Simulation summary

CsMgAuSe2 (P2/c, #13); HSE06; calculated min. direct gap 3.101 eV
KSeO2F (P21/m); GW (G0W0@r2SCAN); calculated min. direct gap 7.143 eV
Ba3S2Se (P-3m1, #164), in the Pb3S2Se lattice; HISS+SOC; calculated min. direct gap 2.509 eV
Li5CuO4 (C2/m, #12); HSE12s; calculated min. direct gap 3.566 eV
Cs2Sn2BrCl5 (Cm, #8); r2SCANh+SOC; calculated min. direct gap 3.511 eV
Ga5P2As3 (R3m); PBE0+SOC; calculated min. direct gap 2.317 eV [lab value: GaAs0.6P0.4 (alloy, F-43m): band gap 1.91 eV (300 K)]
Rb2S (Fm-3m, #225), in the K2S lattice; HSE06; calculated min. direct gap 3.814 eV
CdZnSn2As4 (I-4, #82), pressurized to 3 GPa; PBE0-1/3; calculated min. direct gap 1.836 eV
BaSn2N2 (R-3m, #166); r2SCAN+D3(BJ) (remark: doubtful: the gap is so narrow that the bands may be crossed or inverted); calculated min. direct gap 0.363 eV
InGaN2 (R3m, #160); PBE0-1/3; calculated min. direct gap 2.550 eV [lab value: In0.5Ga0.5N (alloy, wurtzite, P63mc): band gap 1.75 eV (film, 295 K, optical absorption)]
MgZn2Cl6 (C2/m, #12); r2SCAN+D3(BJ); calculated min. direct gap 5.229 eV
ScInAl2N4 (P-4m2, #115), pressurized to 15 GPa; HSE06; calculated min. direct gap 3.612 eV
NaLiTe (P4/nmm, #129); LC-ωPBE; calculated min. direct gap 7.760 eV
CaNiF6 (R-3, #148); r2SCAN+rVV10; calculated min. direct gap 2.385 eV
CsZnTlH4 (I4mm, #107); HSE06; calculated min. direct gap 3.143 eV
KNa2P (Pmmn, #59); TASK; calculated min. direct gap 2.122 eV